First-principles data

Crystal & Symmetry & Case & measured & Theory & Remark & Calculated band gap [eV] \\
\hline
Pt$_3$Cd$_4$ & C2/m, #12 & - & - & PBEsol & - & 0.00 \\
MoCrO6 & Pm & - & - & PBE+D3(BJ) & - & 1.95 \\
KLiTa2O6 & Pmm2 & +1.6% uniaxial strain along [010] & - & PBE0@PBE & - & 4.58 \\
FeSi-type ruthenium monosilicide & P2$_1$3, #198 & (001)-plane biaxial strain: +1.5% & unstrained RuSi (P213): band gap 0.31 eV (activated resistivity) & GW (G0W0 from PBE) & doubtful: the step to a band edge, which was taken from another method's bands, may not hold here & 0.29 \\
SbNbO4 & P-1 & - & SbNbO4 (Pna21): band gap 3.1 eV (powder, diffuse reflectance) & HSE06@PBE & - & 3.71 \\
Pd$_3$TeSe$_5$ & P31m, #157 & - & - & PBEsol & - & 0.00 \\
3R-molybdenum(IV) selenide & R3m, #160 & (0001)-plane biaxial strain: -2% & MoSe2 (3-layer polytype, R3m): optical gap 1.51 eV (nanostructure, 2 layers, photoluminescence) & HSE06@PBE & - & 1.23 \\
InGa$_3$Al$_2$N$_6$ & P3m1, #156 & (0001)-plane biaxial strain: -2.4% & - & HSE06@PBE & - & 1.85 \\
Rb$_2$AgSb & Cmcm, #63 & - & - & PBEsol & - & 1.19 \\
InGaSSe & - & atomically thin sheet, in-plane ε$_{xx}$ = ε$_{yy}$ = -1.5% & - & HSE06@PBE & - & 2.21 \\
LaLi$_2$AlO$_4$ & C2/m, #12 & P = 10 GPa & - & HSE06@PBE & - & 4.19 \\
ordered Hf$_{0.5}$Zr$_{0.5}$O$_2$ & Cmmm, #65 & shear strain of +2.25% between the [100] and [010] directions & - & HSE06@PBE & - & 5.55 \\